Calculated properties

Within r2SCAN, with independent particles, CaNiSn3 (Cmmm) is found to have an extinction coefficient κ of the film at a wavelength of 193 nm of 2.17, a n (film, λ = 193 nm) of 0.99 and a thickness needed to block 193 nm light to OD 3 of 52 nm.
Al2Te6Zn3 (R3) was studied in HSEsol, where its magnetic moment equals 0.00 μ_B/atom.
rock-salt MnO (Fm-3m) was studied in r2SCAN+U, where its bulk modulus K equals 161 GPa. Measurements on it find a bulk modulus of 162 GPa (rocksalt (B1), Eulerian finite-strain fit, K' = 4.8, diamond-anvil static compression).
Within r2SCAN+rVV10, HfI6Mn (P-31c) is found to have a maximum local magnetic moment of 4.52 μ_B, a saturation magnetisation μ_0M_s of 0.00 T and an E(lowest non-FM order) − E(FM) of -1 meV per magnetic atom.
Within DFT-r2SCAN, the (110) surface of AgBaIn2Sn (I4mm) is found to have a surface energy of 0.63 J m-2.
MgOSc2 (P6_3/mmc) was studied in r2SCAN+rVV10, where its mass per unit volume equals 3.13 g cm⁻³, its decomposition energy (negative if stable) equals 67 meV/atom, its cohesive energy (E_coh) equals 4.87 eV atom⁻¹ and its electronic DOS g(E_F) equals 0.66 per eV per atom.
Ge5Y2 (Pmmn) was studied in G₀W₀@r2SCAN, where its G0W0 electron lifetime at 2 eV equals 13.1 fs, its electron inelastic mean free path λ at 2 eV in the G0W0 approximation equals 7.2 nm, its electron inelastic mean free path λ at 5 eV in the G0W0 approximation equals 1.1 nm, its inelastic lifetime τ of 2 eV holes in the G0W0 approximation equals 6.7 fs and its G0W0 hole inelastic mean free path at 2 eV equals 3.1 nm.
Ca2NNa (R3m) was studied in DFT-r2SCAN, where its magnetic moment equals 0.00 μ_B/atom.
Ba3BiN (P6_3/mmc) (temperature: 600, carriers: holes, doping: 19) was studied in DFT-r2SCAN, where its p-type power factor anisotropy at 600 K (AMSET, best-axis peak over worst-axis value at the same doping) equals 2.1, its dimensionless figure of merit at 600 K, optimized over hole concentration, for an assumed phonon thermal conductivity equals 0.23, its deformation potential constant for holes equals 1.6 eV and its electronic contribution to the dielectric constant as entered in AMSET equals 9.7.
CaCdPt (Pnma) was studied in DFT-r2SCAN, where its mass per unit volume equals 8.73 g cm⁻³, its decomposition energy (negative if stable) equals -20 meV/atom, its cohesive energy (E_coh) equals 3.74 eV atom⁻¹ and its electronic DOS g(E_F) equals 0.34 per eV per atom.
BaGeO6W (P312) was studied in DFT-r2SCAN, where its theoretical band gap equals 2.73 eV.
BiHgLi2 (I4/mmm) was studied in r2SCAN+rVV10, where its mass per unit volume equals 8.63 g cm⁻³, its decomposition energy (negative if stable) equals 1 meV/atom, its cohesive energy (E_coh) equals 2.05 eV atom⁻¹ and its electronic DOS g(E_F) equals 0.16 per eV per atom.
Within DFT-r2SCAN, CdNa2STe (P3m1) is found to have a shear modulus of elasticity of 14 GPa and a Young's modulus E of 37 GPa.
Within HSE06+D3, Cu2S3Si (Cmc2_1) is found to have a theoretical minimum direct energy gap of 2.75 eV, a mass per unit volume of 4.08 g cm⁻³ and a decomposition energy (negative if stable) of -32 meV/atom. In the lab, it shows a density of 3.81 g/cm³ (high-temperature form). In the lab, Cu2S3Si (Cc) shows a band gap of 2.56 eV (powder).
Bi3Al5O12 (Ia-3d) (temperature: 300, mass of: Bi, mass: 138.9) was studied in Boltzmann equation in r2SCAN, with Bi's mass set to 138.9, where its κ_l,avg (300 K, BTE, r2SCAN, mass of one element modified) equals 2.46 W/(m K), its lattice thermal conductivity along the most conductive direction at 300 K (BTE, r2SCAN, atomic mass of one element changed) equals 2.46 W/(m K), its minimum over directions of the lattice thermal conductivity κ_l at 300 K from r2SCAN Boltzmann transport with mass substitution on one element equals 2.46 W/(m K), its ratio of maximum to minimum directional lattice thermal conductivity at 300 K from the Boltzmann transport equation with r2SCAN and an altered atomic mass for one element equals 1.00, its mean phonon thermal conductivity of the isotopically pure crystal at 300 K from the Boltzmann transport equation in r2SCAN, with the mass of one element altered equals 2.47 W/(m K) and its average phonon linewidth-to-frequency ratio at 300 K from the r2SCAN Boltzmann transport equation with the mass of one element modified equals 3.45 %.
La3S4 (I4/mmm) was studied in DFT-r2SCAN, where its shear modulus of elasticity equals 32 GPa and its Young's modulus E equals 82 GPa.
Within DFT-r2SCAN, YAB (Al3B4O12Y) is found to have a ΔE_f of -3.08 eV atom⁻¹.
Within DFT-r2SCAN, Bi12SbO20 (I23) is found to have a ΔE_f of -1.27 eV atom⁻¹.
Within a fit to the RPA's screening (on r2SCAN's bands), AgAlTeS (Cc) is found to have a screening parameter of 1.21 Å⁻¹.
Within DFT-r2SCAN, Ga2OY4 (I4/mmm) is found to have a ΔE_f of -1.32 eV atom⁻¹.
The (110) surface of orthorhombic PtSi was studied in DFT-r2SCAN, where its surface energy equals 1.34 J m-2.
MnNa2S4Sn (C2) was studied in r2SCAN+rVV10 (remark: without LO-TO splitting), where its highest phonon wavenumber at q = 0 (without LO–TO splitting) equals 359 cm⁻¹.
Within Boltzmann equation in r2SCAN, AlO6Ta2 (Cmmm) (temperature: 300) is found to have an average lattice thermal conductivity at 300 K from the Boltzmann transport equation with r2SCAN of 10.97 W/(m K), a smallest eigenvalue of the κ_L tensor at 300 K (r2SCAN-BTE) of 10.13 W/(m K), a κ_L,max/κ_L,min at 300 K (r2SCAN, BTE) of 1.16, a mean phonon Γ/ω (r2SCAN, 300 K) of 1.9 % and a relative coherence contribution to the lattice thermal conductivity at 300 K (BTE, r2SCAN) of 4.15 %.
Within r2SCAN+rVV10, the (010) surface of Sn2Te3Tl (Immm) is found to have a surface energy of 0.31 J m-2.